Calculations on orthorhombic Ir₄BeSi₂ (Pnma, no. 62) with PBEsol yield a volume of 12.5 A^3/atom.

Calculations on Ca2Al2GeO7 (P-421m) with r²SCAN yield a magnetic moment of 0.00 μ_B/atom.

Calculations on tetragonal NbAl₄ (I4/m, no. 87) with r²SCAN yield a volume of 16.0 A^3/atom.

With Ziman's formula (on r2SCAN's electron-phonon coupling, with PBEsol's spin-orbit correction), we obtain for TaSiAs (P4/nmm) (spin-orbit: if heavy) a d ln ρe-ph/dT at T = 300 K (r2SCAN, SOC-corrected where applicable) of 0.378 % per K.

With r²SCAN, we obtain for orthorhombic GeSi₂O₆ (P2₁2₁2₁, no. 19) a computed Eg of 5.14 eV.

Calculations on wurtzite beryllium sulfide (P6₃mc, no. 186) with r2SCAN+rVV10 yield a G of 69 GPa and a Young's modulus of elasticity of 168 GPa.

With Boltzmann equation in the hybrid HSE06, we obtain for delafossite copper scandium oxide (R-3m, no. 166) (temperature: 300) a lattice thermal conductivity anisotropy ratio κ_max/κ_min at 300 K (BTE, HSE06) of 1.85, a HSE06 mean relative line width of the phonon modes at 300 K from the Peierls-Boltzmann equation of 1.18 % and an off-diagonal fraction κOD/κL at 300 K from phonon Boltzmann transport at the HSE06 level of 0.46 %.

Calculations on 4H-gallium phosphide with HSE06 yield a computed minimum vertical gap between the valence and conduction bands of 2.33 eV and a computed electronic band gap Eg with SOC included of 2.18 eV. Experimentally, GaP (F-43m) has a smallest direct gap of 2.78 eV (E0 end point of the alloy series). Experimentally, GaP (zincblende, F-43m) has a band gap of 2.2 eV (300 K).

With r2SCAN+rVV10, we obtain for the triclinic TlNbI₃Br₂Cl(111) surface (P1, no. 1) a surface energy of 0.10 J/m2.

With r²SCAN, we obtain for the (0001) surface of CaMg4SnBi2 (P63/mmc) a surface energy of 0.56 J/m2.

Calculations on the cubic perovskite SrVO₃(100) surface with r²SCAN yield a surface energy of 1.26 J/m2.

Calculations on the tetragonal BaRu₂Sb₂(001) surface (I4/mmm, no. 139) with r²SCAN yield a work function Φ of 1.60 eV.